According to DFT-PBE, rhombohedral AlSc$_3$O$_6$ [No. 146] has a computed E$_{gap}$ of 4.38 eV.
According to SevenNet-l3i5 (machine-learned potential), orthorhombic PtLiGe$_2$ [No. 58] has a lowest ω$_{opt}$(Γ) (< 0 if imaginary) of -80.14 cm^-1.
According to DFT-PBE, Ni-diopside (CaNiSi$_2$O$_6$) (-1% [001] uniaxial strain) has a volume per atom of 11.2 Å³/atom. Experiment gives unstrained CaNiSi2O6 (C2/c) a volume of 10.88 Å³/atom (diffraction).
At the DFT-PBE level, Ga2PSb [P4/mmm] (on the lattice of In2PSb) shows a DOS near E$_F$ (about ±0.2 eV) of 0.729 states/eV per atom.
At the non-SCC DFTB (tight binding) level, alpha-cristobalite silicon(IV) oxide [No. 92] (+2% [110] uniaxial strain) shows a volume per atom of 13.8 Å³/atom. In the lab, unstrained SiO2 (P41212) shows a volume of 14.11 Å³/atom (10 K, diffraction).
At the PET-MAD-S 1.6 (machine-learned potential) level, rhombohedral PbGeSi$_4$N$_8$ [No. 160] shows a polycrystalline shear modulus in the Voigt-Reuss-Hill approximation of 184.7 GPa, a Young's modulus (Voigt–Reuss–Hill average) of 439.1 GPa, a second-order elastic constant C$_{11}$ of 519.5 GPa, a second-order elastic constant C$_{12}$ of 126.2 GPa, a second-order elastic constant C$_{13}$ of 80.43 GPa and a second-order elastic constant C$_{33}$ of 505.4 GPa.
At the DFT (LDA) level, tetragonal scandium orthoniobate (ScNbO$_4$) [No. 115] shows a computed direct band gap of 2.196 eV. As measured, ScNbO4 (monoclinic wolframite-type, P2/c) has a band gap of 4.8 eV (powder, UV-vis diffuse reflectance).
At the PBE+D3(BJ) level, orthorhombic CdSnO$_2$ [No. 74] shows a conduction-band effective mass of 0.82 m_e.
At the SevenNet-l3i5 (machine-learned potential) level, monoclinic SnHfSiO$_6$ [No. 3] shows a formation enthalpy of -2.44 eV atom⁻¹.
At the LDA+U level, a 2D form of tin(II) oxide (SnO) shows an EA of 2.75 eV.
At the PBE+D3(BJ) level, rhombohedral ScSbSTe$_2$ [No. 160] shows a formation enthalpy of -0.84 eV atom⁻¹.
According to DFT (LDA), orthorhombic strontium titanium trioxide (SrTiO$_3$) [No. 38] (+0.8% [100] uniaxial strain) (remark: doubtful: the cell may not be fully relaxed) has a one-third of the trace of the high-frequency dielectric tensor of 6.284. In the lab, unstrained SrTiO3 (Pm-3m) shows an electronic permittivity of 6.2 (from n squared).